First-principles data

Crystal; Space group; Case; Functional; Remark; Result; measured
TlRb3CsBr5; #1; -; r2SCAN meta-GGA; -; volume 42.1 A^3/atom; -
Zn5Pd; #189; -; HSE06 hybrid DFT; -; computed bandgap energy 0.00 eV; -
PdRuZr2; #225; -; HSE06 hybrid DFT; -; ΔHf -0.72 eV atom⁻¹; -
In3Cu6Nb2Ta; #65; -; PET-OMAD-S (machine-learned potential); without LO-TO splitting; highest optical phonon frequency at Γ 209 1/cm; -
PbCa2Te3; #164; -; GGA-PBEsol; -; direction-averaged n(0) 3.078; -
Mn3B4; #71; -; HSE06 hybrid DFT; -; net spin moment 1.26 Bohr magnetons per atom; -
Cd2PbTe3; #9; -; PET-OMat-S (machine-learned potential); doubtful: it relaxed to a cell whose proportions differ from the given one's by over 8%; ΔHf -0.37 eV atom⁻¹; -
GeV2C2Sn; P3m1; -; PBEsol+DMFT; -; "largest persistent d-electron local moment in the paramagnet 1.550 μ_B; max. d-shell μ_inst 2.396 μ_B; quasiparticle mass enhancement 2.219"; -
TiLiNO; #187; -; rMS-RPBEl; -; volume 10.3 A^3/atom; -
AlLiIrZr; #216; -; DFT-LDA; -; ΔHf -0.76 eV atom⁻¹; -
HgScOSe; C2/m; -; GGA-PBEsol; -; "density 7.644 g/cc; mean NN distance 2.296 angstrom; length of lattice vector a 5.201 angstrom; lattice constant b 5.121 angstrom; c 11.35 angstrom; conventional-cell β 101.9 deg"; -
AgCu5; P4/mmm; at 5 GPa; GGA-PBEsol; -; average DOS within approximately ±0.2 eV of the Fermi level 0.294 states/eV per atom; -
Sc2SbAsO6; #160; under biaxial strain of -1.6% in the (10-10) plane; r2SCAN meta-GGA; without LO-TO splitting; highest optical phonon frequency at Γ 772 1/cm; -
Ir3Ru2NiSc6; #12; uniaxially strained by +1% along [010]; r2SCAN meta-GGA; -; computed bandgap energy 0.00 eV; -
NaSr2LaSe4; P2/m; -0.5% biaxial strain in the (001) plane; GGA-PBEsol; without LO-TO splitting; highest optical phonon frequency at Γ 180 1/cm; -
SnMg4Te5; #139; -; HSE06 hybrid DFT; -; volume 27.4 A^3/atom; -
PbSi3CGe3; #25; -; DFT-LDA; -; ΔHf 0.29 eV atom⁻¹; -
CuNaF2; #166; -; RPA@r²SCAN; -; ΔHf -2.11 eV atom⁻¹; -
TiP-type zirconium monoarsenide; -; pressurized to 5 GPa; PET-OMAD-S (machine-learned potential); -; volume 19.1 A^3/atom; ZrAs (P63/mmc) at ambient pressure: volume 20.16 Å³/atom (diffraction)
CaAgRbH4; #107; -; GGA-PBEsol; -; computed lowest direct bandgap 1.802 eV; -
PtHfS4; #164; under biaxial strain of +1% in the (0001) plane; optB88-vdW; -; "E(ε) − E(0) 2.437 meV per atom; avg. in-plane stress (+ = tension) 1.853 GPa"; -
SnGeSi4; #119; under biaxial strain of -0.75% in the (001) plane; MS2; -; volume 22.3 A^3/atom; -
HfTa2W3; Amm2; -; AM05; -; average DOS within approximately ±0.2 eV of the Fermi level 0.889 states/eV per atom; -
ordered Sc0.5Ga0.25Al0.25N; #82; -; PET-OMat-S (machine-learned potential); -; ΔHf -1.26 eV atom⁻¹; -
Ca6Se3TeS2; C2/m; -; r2SCAN meta-GGA; -; mh* (harmonic average over directions) 0.492 m₀; -
ordered LiBa0.5Ca0.5As; #164; -; DFT-LDA; -; "elastic constant C13 27.19 GPa; elastic constant C33 76.31 GPa; elastic constant C44 38.42 GPa; ν (Hill average) 0.196; vL (polycrystal) 4.728 km/s; isotropic aggregate VS 2.906 km/s"; -
Zr3C2N; I4/mmm; -; HSE06 hybrid DFT; -; "average DOS within approximately ±0.2 eV of the Fermi level 0.174 states/eV per atom; polycrystalline shear modulus in the Voigt-Reuss-Hill approximation 196.4 GPa; modulus of elasticity (Hill average) 467.4 GPa; elastic constant C11 508.0 GPa; elastic constant C12 132.0 GPa; elastic constant C13 112.9 GPa"; -
ordered YCoSi0.5Ge0.5; #74; -; r2SCAN meta-GGA; -; mean interatomic distance between germanium and its 4 nearest neighbouring atoms 2.415 angstrom; -
ZnSr3O; #221; -; GGA-PBEsol; -; "average DOS within approximately ±0.2 eV of the Fermi level 0.963 states/eV per atom; orientationally averaged unscreened plasma frequency 2.935 eV; direction-averaged resistivity scaling figure of merit (ρ0λ) 20.28 10⁻¹⁶ Ω m²; polycrystalline shear modulus in the Voigt-Reuss-Hill approximation 20.37 GPa; modulus of elasticity (Hill average) 51.49 GPa; elastic constant C11 53.19 GPa"; -
Hf3ZrO8; P-43m; -; r2SCAN meta-GGA; -; ΔHf -3.73 eV atom⁻¹; -
TlSe-type thallium indium ditelluride; -; pressurized to 1.5 GPa; r2SCAN meta-GGA; without LO-TO splitting; highest optical phonon frequency at Γ 192 1/cm; -
Al3Zn2Mg; #65; -; PET-OMat-S (machine-learned potential); -; volume 17.0 A^3/atom; -